Computed values

Experimentally, Tl2TeBr6 (P4/mnc) has a = 7.468 Å (X-ray powder diffraction). SCAN gives Tl2TeBr6 (P4/mnc, no. 128) a lattice constant a of 7.359 Å and a lattice parameter c of 11.085 Å.

When K2O2 (Cmce) is measured, the volume is 19.10 Å³/atom (diffraction). AM05 gives dipotassium peroxide (K2O2) (Cmce, no. 64) a volume per atom of 19.0 Å3/atom.

Measurements on AlN (F-43m) find a highest zone-centre phonon of 646 cm⁻¹ (film, infrared spectroscopic ellipsometry). SCAN gives w-aluminium nitride (remark: without LO-TO splitting) a highest optical phonon frequency at Γ of 744 1/cm.

HSE06+D3 gives CaTi2O4-type magnesium chromite (remark: in its own antiferromagnetic order) a magnetization M of 0.00 μB/atom.

HSE06, corrected for spin-orbit coupling gives tetraiodosilane (SiI4) (Pa-3, no. 205) a calculated E_gap of 3.79 eV.

r2SCAN meta-GGA gives CdSc2S4 (Fd-3m, no. 227) a formation energy of -1.83 eV/atom.

Measurements on Be2C (Fm-3m) find a Young's modulus of 314.4 GPa (CaF2 type) and a Poisson's ratio of 0.1. BLYP predicts that Be2C (Fm-3m) has an effective isotropic shear modulus μ of 219 GPa, an E_iso of 480 GPa, an effective isotropic Poisson ratio of 0.0927, a second-order elastic constant C11 of 568 GPa, a second-order elastic constant C12 of 10.2 GPa and a second-order elastic constant C13 of 10.2 GPa.

Experiment gives ZnSeO3 (Pbca) a = 6.225, b = 11.976, c = 7.188 Å (diffraction, on the paper's own axes). HSE06+D3 predicts that zinc selenite (ZnSeO3) (Pbca, no. 61) has a lattice constant a of 6.172 Å, a length of lattice vector b of 11.970 Å and a lattice parameter c of 7.130 Å.

Experiment gives PbCO3 (Pnma) a volume of 13.50 Å³/atom (diffraction). rVV10 gives cerussite (lead(II) carbonate) a volume per atom of 13.8 Å3/atom.

Experimentally, Cu2ZnSiS4 (Pmn21) has a volume of 18.26 Å³/atom (296 K, diffraction). r2SCAN+rVV10 predicts that orthorhombic CZSiS has a volume per atom of 17.7 Å3/atom.

Experimentally, LaP (Fm-3m) has a = 6.035 Å (B1). rVV10 gives B1 lanthanum monophosphide a lattice constant a of 6.089 Å.

r2SCAN0 gives iron thiophosphate (FePS3) (C2/m, no. 12) a formation energy of -0.65 eV/atom.